Computed values

We ran SCAN on NbMo3S3Se5 in P3m1, No. 156 (at 1 GPa) and found that its density of electronic states g(E) within roughly 0.4 eV on either side of the Fermi level is 0.218 states/eV per atom.

When IrRu8 in I4/mmm, No. 139 is calculated with DFT-PBEsol, the formation energy is 0.1 eV per atom.

We ran DFT-r2SCAN on PdCuAuIn in Pmmm, No. 47 (at 4.5 GPa) and found that its density of electronic states g(E) within roughly 0.2 eV on either side of the Fermi level is 0.353 states/eV per atom and its average electron speed at the Fermi level is 7.973 10⁵ m/s.

We ran DFT-HSE06 on In2Al4As3P3 in P3m1, No. 156 (+0.75% biaxial strain in the (0001) plane) and found that its volume per atom is 24 Å³/atom.

We ran PBE0-1/3 on PbAl2ZrO6 in R32, No. 155 and found that its computed energy gap is 4.6 eV.

We ran LAK on A15 V3Sb and found that its formation energy is -0.2 eV per atom.

We ran DFT-HSE06 on BaCaHf2O6 in Fm-3m, No. 225 and found that its computed energy gap is 5.2 eV.

When Cu2ZnGeS2Te2 in C2, No. 5 (+1.2% biaxial strain in the (001) plane) is calculated with DFT-PBEsol, the energy relative to the unstrained structure is 2.057 meV atom⁻¹ and the mean biaxial stress (tension positive) is 1.232 GPa.

We ran WC on CoAl5 in P-3m1 (on the lattice of PtAl5) and found that its density of electronic states g(E) within roughly 0.2 eV on either side of the Fermi level is 0.494 states/eV per atom, its spin polarization near the Fermi level is -17.67 % and its highest spin magnetic moment among all atomic sites is 0.528 μ_B.

When Co4Al3Si in R3, No. 146 (+3.6% shear strain between [1-100] and [0001]) is calculated with MS-B86bl, the density of electronic states g(E) within roughly 0.2 eV on either side of the Fermi level is 0.739 states/eV per atom.

We ran DFT-r2SCAN on YAl2N3 in Amm2, No. 38 and found that its conduction-band effective mass is 0.23 m_e.

When Ca2MgAuN in P4/mmm, No. 123 (on the lattice of Ca2MgZnN) is calculated with SevenNet-l3i5 (machine-learned potential), the Hill shear modulus is 31.55 GPa, the Young's modulus E in the Hill approximation is 80.14 GPa, the elastic constant C11 is 105.0 GPa, the elastic constant C12 is 25.15 GPa, the elastic constant C13 is 34.63 GPa and the elastic constant C33 is 128.6 GPa.

We ran PET-OMat-S+D3(BJ) (machine-learned potential) on C7H6ClNO4S in P-1, No. 2 (-1.5% uniaxial strain along [001]) and found that its volume per atom is 11 Å³/atom. Experimentally, unstrained C7H6ClNO4S (P-1) has a volume of 11.39 Å³/atom (298 K, diffraction).

We ran SevenNet-l3i5 (machine-learned potential) on BaNiPb2 in Cmcm, No. 63 and found that its compression modulus is 42 GPa.

We ran DFT-PBEsol on BaPdAuGa in R3m, No. 160 (remark: without LO-TO splitting) and found that its highest optical phonon frequency at Γ is 186 cm⁻¹.

When Fe3B in I-42m, No. 121 (-3.6% biaxial strain in the (100) plane) is calculated with DFT-r2SCAN, the net magnetization is 1.6 μB/atom.

When YPtSiGe in C2/m, No. 12 is calculated with DFT-PBEsol, the volume per atom is 18 Å³/atom.

When Ag2Ga2SSe3 in P1 is calculated with DFT-HSE06, the computed energy gap is 1.7 eV.

We ran r²SCAN+D3(BJ) on InAl2B5N8 in P3m1, No. 156 and found that its volume per atom is 11 Å³/atom.

We ran DFT-PBEsol on Nb6WPd in I4/mmm, No. 139 and found that its compression modulus is 206 GPa.

We ran evGW0@r²SCAN on YMoN3 in Ama2, No. 40 and found that its computed energy gap is 2.1 eV.

We ran DFT-PBEsol on IrCoPbO6 in P-31m (remark: doubtful) and found that its volume per atom is 12 Å³/atom.

When hcp Al in P63/mmc, No. 194 (-1.6% uniaxial strain along [0001]) is calculated with DFT (LDA), the density of electronic states g(E) within roughly 0.2 eV on either side of the Fermi level is 0.416 states/eV per atom and the average electron speed at the Fermi level is 14.61 10⁵ m/s.

When Hf2S2SeTe in Pm, No. 6 (Pm order with 40% unlike pairs) is calculated with rVV10, the volume per atom is 26 Å³/atom.

We ran DFT-HSE06 on CsVCl6 in C2/m, No. 12 and found that its computed minimum direct band gap is 2.072 eV and its ΔE (vs. R-3m phase) is 1.01 meV atom⁻¹.

We ran DFT-r2SCAN on CaZnCdSeO6 in R3, No. 146 and found that its reflectance R at λ = 589 nm is 12.61 %, its refractive index n (λ = 589 nm) is 2.102, its extinction coefficient k at 589 nm is 0.000, its refractive index n (λ = 193 nm) is 2.171 and its extinction coefficient k at 193 nm is 0.499.

When RhGa2Al6 in P-62m, No. 189 is calculated with DFT-PBEsol, the formation energy is -0.3 eV per atom.

We ran MACE-MPA-0 (machine-learned potential) on RuAl3 in P63/mmc (-2% biaxial strain in the (11-20) plane) and found that its volume per atom is 15 Å³/atom.

We ran non-SCC DFTB (tight binding) on coesite (SiO2) (-1.6% biaxial strain in the (010) plane) and found that its volume per atom is 11 Å³/atom. In experiments on unstrained SiO2 (C2/c), the volume is 11.39 Å³/atom (diffraction).

We ran HISS on N-Nb2O5 in C2/m, No. 12 (+3% biaxial strain in the (100) plane, other dimensions held) and found that its computed energy gap is 3.7 eV. Measurements on Nb2O5 (phase not stated) find a band gap of 3.4 eV (n-type).

We ran DFT-HSE06 on IrCo2CuAl4 in R-3m and found that its formation energy is -0.5 eV per atom.

We ran DFT-PBEsol on SnFeH in Pmma and found that its net magnetization is 0.3 μB/atom.